DFT results

At the PBE+U level, rock-salt CrN (space group Fm-3m) shows an elastic constant C33 of 533 GPa, an elastic constant C44 of 150 GPa and an elastic constant C66 of 150 GPa. At the rev-vdW-DF2 level, D03 Fe3Si shows a formation energy of -0.3 eV per atom. As measured, Fe3Si (Fm-3m) has a formation enthalpy of -93.8 kJ/mol (298 K). According to SCAN, Pd2HfGa (space group Fm-3m) has a formation energy of -0.8 eV per atom. According to PBE0, HfMo2 (space group Fd-3m) has a formation energy of -0.2 eV per atom. Experiment gives it a formation enthalpy of -19.2 kJ/mol (powder, high-temperature direct synthesis calorimetry). At the RPBE level, YbAgGe (space group P-62m) shows an isotropic shear modulus of 28.2 GPa, an isotropic Young's modulus of 72.8 GPa, an isotropic Poisson's ratio of 0.291, an elastic constant C11 of 87.2 GPa, an elastic constant C12 of 35.9 GPa and an elastic constant C13 of 48.8 GPa. When it is measured, the C11 is 61.8 GPa (hexagonal, single crystal, 4.2 K, zero field, ultrasonic phase comparison). According to HSE06 with spin-orbit coupling, Bi2CdS4 (space group C2/m) (on the r2SCAN+rVV10 structure) has a theoretical band gap of 1.5 eV. At the PBE level, V2AlC MAX phase (space group P63/mmc) (remark: without LO-TO splitting) shows a highest zone-center phonon frequency of 696 cm⁻¹. At the optB88-vdW level, Cs2TlAgBr6 (space group Fm-3m) shows a formation energy of -1.1 eV per atom. According to LAK, Sm2Ti2O5S2 (space group I4/mmm) has a lattice constant a of 3.840 Å and a lattice constant c of 23.458 Å. Experiment gives it a = 3.819, c = 22.964 Å (diffraction). According to r2SCAN+D3, h-YInO3 has a theoretical band gap of 2.7 eV. In experiments on YInO3 (P63cm), the band gap is 3.8 eV (powder, diffuse reflectance edge). According to HSE06, cubic Laves phase LuFe2 has a volume of 17 Å³ per atom. At the revPBE+D3 level, fcc Pb shows a longitudinal speed of sound of 2.37 km/s, a transverse speed of sound of 1.10 km/s and a Debye temperature of 117 K. When it is measured, the longitudinal speed of sound is 1960 m/s, or 1.96 km/s (298 K, rolled), the transverse speed of sound is 0.7 km/s (isotropic) and the Debye temperature is 105 K (0 K, from elastic constants). At the r2SCAN+rVV10 level, Pb3Bi2S6 (space group Cmcm) shows an elastic constant C33 of 97.2 GPa, an elastic constant C44 of 9.5 GPa and an elastic constant C66 of 40.0 GPa. At the r2SCANh level, K2Mn(SO4)2·2H2O (space group P-1) (remark: in its own antiferromagnetic order) shows a net magnetic moment of 0.0 μB per atom. According to r2SCAN+D3, NH4Cl (space group P-43m) has an isotropic shear modulus of 15.5 GPa, an isotropic Young's modulus of 39.3 GPa, an isotropic Poisson's ratio of 0.268, an elastic constant C11 of 49.5 GPa, an elastic constant C12 of 17.7 GPa and an elastic constant C13 of 17.7 GPa. At the r2SCAN level, beta-Ga2Se3 (space group Cc) shows a volume of 25 Å³ per atom. Experiment gives it a volume of 24.56 Å³/atom (diffraction). At the BEEF-vdW level, AgTaO3 (space group R3c) shows a volume of 13 Å³ per atom. Experiment gives it a volume of 12.10 Å³/atom (diffraction). According to BLYP, LiGdF4 (space group I41/a) (remark: of the electrons alone, at long wavelengths) has a refractive index of 1.54 and a birefringence of 0.0437. At the HSE06 level, orthorhombic PbBr2 shows a lattice constant a of 8.224 Å, a lattice constant b of 4.705 Å and a lattice constant c of 10.043 Å. Experimentally, it has a = 8.068, b = 4.767, c = 9.466 Å (on the paper's own axes). According to PBEsol, CaCu5-type LaNi5 (space group P6/mmm) has a formation energy of -0.3 eV per atom. In experiments on it, the formation enthalpy is -161.4 kJ/mol (298 K, Al solution calorimetry). According to RPBE, α-InCl (space group P213) (remark: it relaxed far from the starting structure) has a volume of 46 Å³ per atom. As measured, it has a volume of 29.56 Å³/atom (diffraction). At the HSE06 level, CsCl-type FeAl (remark: in its own antiferromagnetic order) shows a net magnetic moment of 0.0 μB per atom. At the BLYP level, Nd3Ni13B2 (space group P6/mmm) (remark: 4f moments left out) shows a spin moment of Ni of 0.28 μB. According to PBEsol, antifluorite K2Se has a volume of 37 Å³ per atom. Experimentally, it has a volume of 37.69 Å³/atom (diffraction).